Calculations on neutral germanium on the tin site in ordered Sn$_{0.5}$Si$_{0.25}$Ge$_{0.25}$O$_2$ (space group Immm) (supercell of 24 atoms) with LDA yield a calculated largest energy gap near the Fermi level of 1.159 eV and a calculated gap between the highest occupied and lowest unoccupied levels of 1.159 eV.

With r²SCAN, we obtain for ordered Ge$_{0.5}$Si$_{2.5}$N$_4$ (space group I$\bar{4}$) a calculated largest energy gap near the Fermi level of 4.056 eV and a calculated gap between the highest occupied and lowest unoccupied levels of 4.056 eV.

With mBJ, we obtain for neutral germanium on the silicon site (site 2 of 2) in ordered Sn$_{0.25}$Ge$_{0.25}$Si$_{0.5}$O$_2$ (space group Pm) (supercell of 48 atoms) a calculated largest energy gap near the Fermi level of 4.108 eV and a calculated gap between the highest occupied and lowest unoccupied levels of 4.108 eV.

Calculations on Li$_4$SbVO$_6$ (space group C2) with GGA-PBE yield a calculated largest energy gap near the Fermi level of 2.345 eV and a calculated gap between the highest occupied and lowest unoccupied levels of 0.084 eV.

Calculations on ordered W$_{0.25}$Mo$_{0.75}$S$_2$ (space group Pmm2) with PBE+D3(BJ) yield a calculated largest energy gap near the Fermi level of 0.782 eV and a calculated gap between the highest occupied and lowest unoccupied levels of 0.782 eV.

In experiments on Bi0.5Na0.5TiO3 (rhombohedral perovskite, R3c), the band gap is 3.3 eV. With GGA-PBEsol, we obtain for the sodium bismuth titanium oxide NaBiTi$_2$O$_6$ (space group R3) a calculated largest energy gap near the Fermi level of 2.719 eV and a calculated gap between the highest occupied and lowest unoccupied levels of 2.719 eV.

With GGA-PBE, we obtain for ordered In$_{0.25}$Ga$_{0.375}$Al$_{0.375}$N (space group Pm) a calculated largest energy gap near the Fermi level of 1.517 eV and a calculated gap between the highest occupied and lowest unoccupied levels of 1.517 eV.

With r²SCAN, we obtain for Li$_2$SiO$_3$ (space group Cmc2$_1$) a calculated largest energy gap near the Fermi level of 6.068 eV and a calculated gap between the highest occupied and lowest unoccupied levels of 6.068 eV.

Calculations on the lithium strontium cobalt nitride LiSr$_2$CoN$_2$ (space group P4$_2$/mnm) with HSEsol yield a calculated largest energy gap near the Fermi level of 1.456 eV, a calculated gap between the highest occupied and lowest unoccupied levels of 1.456 eV and a maximum atom-resolved spin moment of 1.805 μ_B.

Calculations on a chlorine substitutional on oxygen in KYOS (space group Pmm2) (doped with 12.5% chlorine) with GGA-PBEsol yield a calculated largest energy gap near the Fermi level of 1.629 eV and a calculated gap between the highest occupied and lowest unoccupied levels of 0.000 eV.

With LDA, we obtain for ordered W$_{0.5}$Mo$_{0.5}$S$_{1.5}$Te$_{0.5}$ (space group P3m1) (-1.5% biaxial strain in the (0001) plane, indexed on the ordered cell) a calculated largest energy gap near the Fermi level of 0.444 eV and a calculated gap between the highest occupied and lowest unoccupied levels of 0.444 eV.

Calculations on ordered Cd$_{0.75}$Zn$_{0.25}$S$_{0.75}$Se$_{0.25}$ (space group P3m1) with GGA-PBE yield a calculated largest energy gap near the Fermi level of 1.067 eV and a calculated gap between the highest occupied and lowest unoccupied levels of 1.067 eV.

Calculations on ordered Mg$_{0.4}$Cd$_{0.2}$Zn$_{0.4}$O (space group Cm) with LDA yield a calculated largest energy gap near the Fermi level of 0.498 eV and a calculated gap between the highest occupied and lowest unoccupied levels of 0.498 eV.

In the lab, ZnSe0.5Te0.5 (alloy, F-43m) shows a band gap of 2.3 eV. Calculations on ordered ZnSe$_{0.5}$Te$_{0.5}$ (space group P2) with PBEsol+D3 yield a calculated largest energy gap near the Fermi level of 0.436 eV and a calculated gap between the highest occupied and lowest unoccupied levels of 0.436 eV.

With PBEsol0, we obtain for a nitrogen substitutional on oxygen (site 1 of 2) in ordered Na$_{0.5}$Li$_{0.5}$NbO$_3$ (space group R3) (1 in every 24 substituted) (remark: doubtful) a calculated largest energy gap near the Fermi level of 3.062 eV.

Calculations on the lithium strontium gallium telluride Li$_3$SrGaTe$_4$ (space group P$\bar{4}$3m) with GGA-PBEsol yield a calculated largest energy gap near the Fermi level of 0.809 eV and a calculated gap between the highest occupied and lowest unoccupied levels of 0.809 eV.

With GGA-PBEsol, we obtain for a tin substitutional on gallium in indium gallium aluminum phosphide InGa$_2$Al$_3$P$_6$ (space group Cm) (1 in every 6 substituted) a calculated largest energy gap near the Fermi level of 1.312 eV and a calculated gap between the highest occupied and lowest unoccupied levels of 0.000 eV.

With r²SCAN, we obtain for Ga$_5$AlP$_4$As$_2$ (space group P3m1) a calculated largest energy gap near the Fermi level of 1.360 eV and a calculated gap between the highest occupied and lowest unoccupied levels of 1.360 eV.

With HSE06@PBE, we obtain for a neutral Ge-on-Si antisite (site 7 of 9) in GeSi9 (space group Cm) (30-atom cell) a calculated largest energy gap near the Fermi level of 1.263 eV and a calculated gap between the highest occupied and lowest unoccupied levels of 1.263 eV.

When undoped B6P (rhombohedral, R-3m) is measured, the band gap is 3.4 eV (298 K, indirect). Calculations on neutral oxygen in an interstitial position in B$_6$P (space group R$\bar{3}$m) (supercell of 28 atoms) with HSE06@PBE yield a calculated largest energy gap near the Fermi level of 3.156 eV and a calculated gap between the highest occupied and lowest unoccupied levels of 3.156 eV.

As measured, GaAlO3 (alloy, R-3c) has a band gap of 6.45 eV (film, XPS energy-loss onset). Calculations on the gallium aluminum oxide GaAlO$_3$ (space group Cc) with PBE+D3(BJ) yield a calculated largest energy gap near the Fermi level of 3.383 eV and a calculated gap between the highest occupied and lowest unoccupied levels of 3.383 eV.

Calculations on Cd2SeTe (space group P3m1) with HSE yield a calculated largest energy gap near the Fermi level of 1.301 eV and a calculated gap between the highest occupied and lowest unoccupied levels of 1.301 eV.

Experiment gives SiC (P63mc) a band gap of 3.1 eV (4H, 298 K). Calculations on 4H-SiC with r²SCAN yield a calculated largest energy gap near the Fermi level of 2.587 eV and a calculated gap between the highest occupied and lowest unoccupied levels of 2.587 eV.

Experimentally, TiO2 (Pbcn) has a band gap of 3.18 eV (powder, nanostructure, valence-loss EELS and UV-VIS diffuse reflectance). With HSEsol, we obtain for columbite TiO$_2$ a calculated largest energy gap near the Fermi level of 4.150 eV and a calculated gap between the highest occupied and lowest unoccupied levels of 4.150 eV.

Calculations on a neutral missing tin atom (V(Sn)) in tetragonal barium tetrafluorostannate (24-site supercell) with LDA yield a calculated largest energy gap near the Fermi level of 3.518 eV and a calculated gap between the highest occupied and lowest unoccupied levels of 3.518 eV.

Calculations on a carbon substitutional on nitrogen (site 5 of 6) in AlBN$_2$ (space group Cm) (1 in every 18 substituted) with rev-vdW-DF2 yield a calculated largest energy gap near the Fermi level of 0.331 eV and a calculated gap between the highest occupied and lowest unoccupied levels of 0.200 eV.

Calculations on neutral arsenic on the indium site (next to 1 As and 3 P) in ordered InP$_{0.5}$As$_{0.5}$ (space group R3m) (supercell of 28 atoms) with PBE+D3(BJ) yield a calculated largest energy gap near the Fermi level of 0.317 eV and a calculated gap between the highest occupied and lowest unoccupied levels of 0.317 eV.

Calculations on a neutral missing indium atom in scandium indium aluminum oxide ScInAl$_2$O$_6$ (space group R3) (supercell of 40 atoms) with GGA-PBE yield a calculated largest energy gap near the Fermi level of 3.203 eV and a calculated gap between the highest occupied and lowest unoccupied levels of 0.000 eV.

With vdW-DF-cx, we obtain for a neutral missing strontium atom in cubic double perovskite Sr$_2$AlTaO$_6$ (supercell of 40 atoms) a calculated largest energy gap near the Fermi level of 3.728 eV and a calculated gap between the highest occupied and lowest unoccupied levels of 0.000 eV.

Calculations on ordered K$_{0.75}$Li$_{0.25}$Ge (space group Pnma) with HSE06@PBE yield a calculated largest energy gap near the Fermi level of 1.712 eV and a calculated gap between the highest occupied and lowest unoccupied levels of 1.712 eV.

Calculations on neutral gallium on the phosphorus site (site 3 of 4) in ordered Ga$_{0.6}$Al$_{0.4}$P$_{0.8}$As$_{0.2}$ (space group Cm) (supercell of 30 atoms) with GGA-PBE (remark: doubtful: the moment doesn't fit the electron count, so bands are partly filled on this k-mesh) yield a calculated largest energy gap near the Fermi level of 0.875 eV and a calculated gap between the highest occupied and lowest unoccupied levels of 0.000 eV.

With HSE, we obtain for Br substituting for S (site 1 of 3) in a sheet of Mo3SeS5 (20% Br) a calculated largest energy gap near the Fermi level of 1.719 eV and a calculated gap between the highest occupied and lowest unoccupied levels of 0.000 eV.